Mg-Nb-Os-Ga compound MgNbOsGa (No. 216), (110) facet, t_film = 19.9 Å; DFT-PBEsol; E_surf 2.0 J m-2
CeNi2Si2 (cerium nickel silicide) (No. 139), (100) facet, t_film = 8.0 Å; DFT-r2SCAN (remark: doubtful: it includes the strain energy of another functional's geometry); E_surf 1.7 J m-2
Sr3HfFe2O9 (P-3m1), Ru substituting for Fe, 1 in 6; DFT-r2SCAN (remark: doubtful); total spin magnetic moment of the cell 24 μ_B
Ti8AlC4 (I4/m), neutral Ti vacancy (site 2 of 2), 26-atom cell; DFT-HSE06; DOS within ~0.4 eV of E_F 0.406 states/eV per atom
BeCdSi2P4 (No. 82); PET-OMat-S+D3(BJ) (machine-learned potential); ΔE_f -0.2 eV atom⁻¹
GeSe2 (I-42d), Sn substituting for Ge, 1 in 10; DFT-HSE06; calculated largest energy gap near the Fermi level 2.592 eV; calculated ε(lowest unoccupied) − ε(highest occupied) 2.592 eV; vs experimental value: undoped GeSe2 (amorphous): optical gap 2.2 eV (optical absorption)
PdNb2Te4Se2 (No. 8); rVV10; ΔE_f -0.4 eV atom⁻¹
Pt8Al (I4/mmm), (100) surface, 8.3 Å film; DFT (LDA) (remark: doubtful: it includes the strain energy of another functional's geometry); E_surf 2.9 J m-2
CaAuIn2 (Cmcm); DFT-PBEsol; ΔE_f -0.6 eV atom⁻¹
MgLa2Sn9 (P4/mmm), neutral La vacancy, 24-atom cell; r2SCAN+SOC; DOS within ~0.4 eV of E_F 0.476 states/eV per atom
Cd2Ge2P3As (C2), Si substituting for As, 1 in 4; rev-vdW-DF2 (remark: doubtful: it includes the strain energy of another functional's geometry); substitution energy 1.2 eV
Cs5AuO2Se (No. 123), neutral Se-on-Au antisite, cell size N_atoms = 36; DFT-HSE06; total spin magnetic moment of the cell 1 μ_B; highest spin moment of any atom 0.239 μ_B
CsHgBiF6 (P312), neutral F vacancy, 27-atom cell, from the pure elements; DFT-HSE06; E_form 3.5 eV
Sn4Ge3C (Cm); PET-OMAD-S (machine-learned potential); average volume per atom 25 Å³ per atom
Co-Pd-Al compound Co4PdAl5 (No. 123), (101) facet, t_film = 8.3 Å; r2SCAN+rVV10; calculated electronic band gap 0.0 eV
Pb2CGe (No. 160); DFT (LDA); calculated electronic band gap 0.0 eV
SrTa2O6 (strontium tantalum oxide), (010) surface slab, film thickness ~8 Å, plane indexed on the ordered lattice, Sb replacing the outermost Ta atoms; DFT-PBEsol; mean nearest-neighbour distance 1.954 Å; distance between the outermost atomic planes 6.344 Å; separation between a replacement atom and the closest atom in the rest of the thin film 1.846 Å
AlB2-type VB2 (No. 191); PBEsol+SOC; DOS within ~0.4 eV of E_F 0.388 states/eV per atom
Ba2HgSbBi (No. 36), Sb-site Se, 1 in every 6 substituted; DFT-r2SCAN (remark: doubtful); substitution energy -1.6 eV
ordered Hg0.5Zn0.5S0.5Se0.5 (110) (No. 17), t_film = 4.1 Å; DFT-PBEsol; E_vac − E_VBM 5.7 eV
Ta-Pd-Ag-Hg compound Ta2Pd4AgHg2 (No. 12); DFT-PBEsol; ΔE_f -0.1 eV atom⁻¹
ZnP2 (zinc phosphide) (No. 33), P-site As (site 1 of 2), 1 in every 16 substituted; DSH; calculated largest energy gap near the Fermi level 2.019 eV; calculated ε(lowest unoccupied) − ε(highest occupied) 2.019 eV; vs experimental value: undoped ZnP2 (P41212): band gap 2.22 eV (4.2 K, indirect absorption edge)
La-Pd-Ni-Sn compound La3Pd2NiSn3 (No. 189), (10-10) facet, t_film = 13.1 Å; optPBE-vdW; DOS within ~0.2 eV of E_F 0.544 states/eV per atom
AgCuGeSe3 (Cc), (010) surface, 18.1 Å film; HISS; E_vac − E_VBM 5.8 eV